Compound	Symmetry	Case	Method	Remark	Result	expt.
(010)-oriented orthorhombic Zn4CdS3Te2 surface	Imm2	film thickness 8.1 Å	HSE06	-	calculated Eg (direct) 1.827 eV	-
(100)-oriented orthorhombic Cd2MgO3 surface	Cmc2_1	film thickness 5.3 Å	sX-LDA	-	calculated Eg (direct) 2.503 eV	-
(100)-oriented orthorhombic Ga2BN2P surface	Imm2	film thickness 6.4 Å	HSE06	-	calculated Eg (direct) 2.739 eV	-
(100)-oriented tetragonal RaPo3 surface	P4/mbm	film thickness 4.1 Å	HSE06	-	calculated Eg (direct) 1.293 eV	-
(100)-oriented orthorhombic SnLi2O3 surface	Cmc2_1	film thickness 10.1 Å	LDA	-	calculated Eg (direct) 2.247 eV	-
CdO	Pm-3n	(111) surface, 7.2 Å film	HSE06	-	calculated Eg (direct) 2.334 eV	bulk CdO (rocksalt, Fm-3m): smallest direct gap = 2.3 eV (optical band gap)
orthorhombic Ca3BaGe2	Pmc2_1	-	HISS+SOC	-	calculated Eg (direct) 0.811 eV	-
rhombohedral Sc2Te3	R-3	-	HSE06	-	calculated Eg (direct) 1.119 eV; mh* (harmonic average over directions) 0.223 m₀	-
monoclinic Ag2ThBa2Se5	C2/m	-	HISS	-	calculated Eg (direct) 2.305 eV; mh* (harmonic average over directions) 0.532 m₀	-
(11-20)-oriented rhombohedral CuLi3Cl4 surface	R3m	film thickness 5.7 Å	HSE06	-	calculated Eg (direct) 4.555 eV	-
(100)-oriented tetragonal AlGa2NP2 surface	I-4m2	film thickness 3.6 Å	AM05	-	calculated Eg (direct) 1.199 eV	-
(11-20)-oriented hexagonal In2MgAs2 surface	P6_3/mmc	film thickness 8.1 Å	HSE12s	-	calculated Eg (direct) 0.437 eV	-
(001)-oriented monoclinic BaAs2P surface	C2/m	film thickness 9.0 Å	HSE06	-	calculated Eg (direct) 0.485 eV	-
Sn2Ge3SeTe4	R3m	(11-20) surface, 4.3 Å film	r2SCAN	-	calculated Eg (direct) 1.083 eV	-
(110)-oriented cubic GaAuZr surface	F-43m	film thickness 4.4 Å	HISS+SOC	-	calculated Eg (direct) 0.298 eV	-
CsYbS2	R-3m	(11-20) surface, 4.0 Å film	HSE06	4f levels left out	calculated Eg (direct) 3.898 eV	-
monoclinic BiCaBS4	C2/m	two-dimensional crystal, 2-layer slab	HSE06+D3	-	calculated Eg (direct) 3.035 eV	-
tetragonal Ag2TeI4	I4/m	-	HSEsol	-	calculated Eg (direct) 2.436 eV	-
rhombohedral BiSbSeTe2	R3m	two-dimensional crystal, 1 ML	HSE06	-	calculated Eg (direct) 1.339 eV	-
Y2ScInN4	Pmm2	(110) surface, 8.4 Å film	r2SCAN	-	calculated Eg (direct) 0.497 eV	-
Fr5Br2I3	C2/m	(110) surface, 20.3 Å film	HSE06	-	calculated Eg (direct) 4.231 eV	-
(001)-oriented tetragonal ZnMgO2 surface	I4_1/amd	film thickness 10.6 Å	r2SCAN	-	calculated Eg (direct) 3.493 eV	ZnMgO2 (alloy, P63mc): band gap = 4.5 eV (film)
orthorhombic Pd2S3	Pmmn	two-dimensional crystal, 1 ML	HSE06+D3	-	calculated Eg (direct) 1.598 eV	-
BeCdZnTe3	P3m1	(11-20) surface, 6.4 Å film	HSE06	-	calculated Eg (direct) 2.626 eV	-